DFT results

At the DFT (PBEsol) level, the (10-11) surface of CsNa2Bi in P-3m1 (8.9 Å thin film) shows a calculated direct gap Eg,dir of 0.192 eV. At the HSE06 hybrid DFT level, Sb substituting for Bi in SrAgBiSe3 in P21/m (1 in 4) shows a substitution energy of 0.48 eV. At the MGGAC level, a Si-on-N substitution (SiN) (site 2 of 6) in In2GaAl3N6 in Pm (16.7% Si-doped) (remark: doubtful) shows a total spin magnetic moment of the cell of 0.243 μ_B and a largest on-site spin moment of 0.070 μ_B. At the r2SCAN+SOC level, the (10-10) surface of Sr6RhGa2 in P-62m (7.6 Å film) (remark: doubtful: it includes the strain energy of another functional's geometry) shows an E_surf of 0.52 J/m². According to r2SCAN+D3(BJ), a two-dimensional crystal of VCdI4 in C2/m (2-layer stack) has a cleavage energy of 0.22 J/m². At the r2SCAN0 level, Ga3Al3PSb5 in Pmm2 shows a calculated max. energy gap near EF of 1.796 eV and a calculated ε(lowest unoccupied) − ε(highest occupied) of 1.796 eV. At the r2SCAN meta-GGA level, a S-on-F substitution (SF) in BaMgBiF in P4/nmm (site fraction 1/8) (remark: doubtful) shows a total spin magnetic moment of the cell of 1 μ_B. At the HSE06 hybrid DFT level, neutral Ag in an interstitial position (Ag_i) in cubic barium silicide (48-atom host supercell) (remark: doubtful) shows a calculated max. energy gap near EF of 0.280 eV. As measured, undoped BaSi2 (Pnma) has a band gap of 1.24 eV (diffuse reflectance). According to rVV10, La3ScI4Br4 in Cm has a V/N of 35.8 Å³/atom. According to r2SCAN meta-GGA, a C-on-N substitution (CN) in Co3GaN in R-3m (site fraction 1/7) has a unit-cell parameter a of 5.269 Å, a unit cell dimension c of 6.451 Å, an average of the 6 shortest interatomic distances from the doping site of 1.868 Å and a volume change per atom of 0.262 %. At the HSE06 hybrid DFT level, the (110) surface of PtSi2 in Pnnm (12.3 Å thin film) shows a vacuum work function of 4.64 eV. At the DFT (PBEsol) level, a Pd-on-Rh substitution (PdRh) in LiScRhSb in F-43m (site fraction 1/8) (remark: doubtful) shows a substitution energy of 0.98 eV.